TiTaSi2 (P4/mmm)
functional: DFT (PBEsol)
volume: 15 Å³ per atom

hcp Lu
functional: DFT (PBEsol)
volume: 27 Å³ per atom
experimental value: volume 29.50 Å³/atom (diffraction)

Al2BN3 (I-4m2)
functional: DFT (PBEsol)
volume: 9 Å³ per atom

rutile GeO2 (P42/mnm), started as Pnnm
functional: MACE-MPA-0 (machine-learned potential)
volume: 10 Å³ per atom
experimental value: volume 9.26 Å³/atom (diffraction)

zinc-blende ZnSe (F-43m), -1% uniaxial strain along [001]
functional: DFT (PBE)
volume: 24 Å³ per atom
experimental value: unstrained ZnSe (F-43m): volume 22.76 Å³/atom (diffraction)

LiZnP (F-43m), -2.25% uniaxial strain along [111]
functional: PET-OMAD-S (machine-learned potential)
volume: 15 Å³ per atom
experimental value: unstrained LiZnP (F-43m): volume 16.08 Å³/atom (diffraction)

antifluorite Mg2Si, -2.25% uniaxial strain along [110]
functional: DFT (PBE)
volume: 21 Å³ per atom
experimental value: unstrained Mg2Si (Fm-3m): volume 21.34 Å³/atom (diffraction)

ordered Mg0.5Cd0.5Se (P3m1)
functional: DFT (PBEsol)
volume: 27 Å³ per atom